Calculated properties

DFT (PBEsol) gives HfTi2N3 [C2/m] (+3% biaxial strain in the (001) plane) a lattice parameter a of 13.70 Å, a unit-cell edge length b of 3.149 Å, a lattice constant c of 5.999 Å, a density of 8.357 g cm⁻³, an average nearest-neighbor distance of 2.137 Å and a smallest first-neighbour distance of titanium of 2.081 Å.
MACE-MPA-0 (machine-learned potential) gives ZrHf2Sr3O9 [#123] a heat of formation of -3.5 eV per atom.
DFT (PBE) gives In4AuPdSb4 [#21] a calculated E_gap of 0.0 eV.
PET-MAD-S 1.6 (machine-learned potential) gives Ge2SSe3 [C2] (-1.6% uniaxial strain along [001]) an average volume per atom of 27 Å³/atom.
DFT (PBE) gives D03-ordered AlFe3 a heat of formation of -0.2 eV per atom. As measured, it has a formation enthalpy of -78 kJ/mol (assessed experimental data).
DFT-LDA gives Zn2Na [#191] a N(E) within ~0.2 eV of EF of 0.343 states/eV per atom.
AM05 gives full-Heusler Co2MnSi a N(E) within ~0.2 eV of EF of 0.319 states/eV per atom, a mean Fermi velocity ⟨vF⟩ of 4.912 10⁵ m/s, a spin polarization near EF of 91.62 % and a maximum local spin moment of 2.974 Bohr magnetons. In experiments on it, the ordered moment is 3.57 μB (Heusler, for Mn).
GFN1-xTB (tight binding) predicts that Ti8CN7 [#65] (+3% biaxial strain in the (001) plane) has an average volume per atom of 10 Å³/atom.
DFT (PBEsol) gives RbLiTaNbO6 [R3m] a harmonic mean of the directional hole effective masses of 1.564 m0.
DFT (PBE) gives Ga2AlIn3N6 [#157] (+3% uniaxial strain along [0001], other dimensions held) a harmonic mean of the directional hole effective masses of 0.211 m0.
SevenNet-l3i5 (machine-learned potential) gives Ni3SSe2 [#156] a lowest q = 0 optical phonon frequency ν_opt (minus sign if imaginary) of 17.01 cm^-1.
DFT (PBEsol) gives Mn2P [P-62m] an average volume per atom of 11 Å³/atom. In experiments on it, the volume is 12.26 Å³/atom (diffraction).
DFT (PBE) gives a sheet of AsSbSTe2 an IP of 5.0 eV.
GLLB-SC gives Sn4Pt3PdTi4 [#215] (on the lattice of Ti4PdPt3Ge4) a harmonic mean of the directional hole effective masses of 0.743 m0.
SevenNet-0 (machine-learned potential) gives Mo2TiSi2C5 [#160] (+4.5% uniaxial strain along [1-100]) an average volume per atom of 12 Å³/atom.
BLYP+D3(BJ) gives AlGaO3 [#8] (+2% biaxial strain in the (100) plane) an effective mass of electrons of 0.32 m0.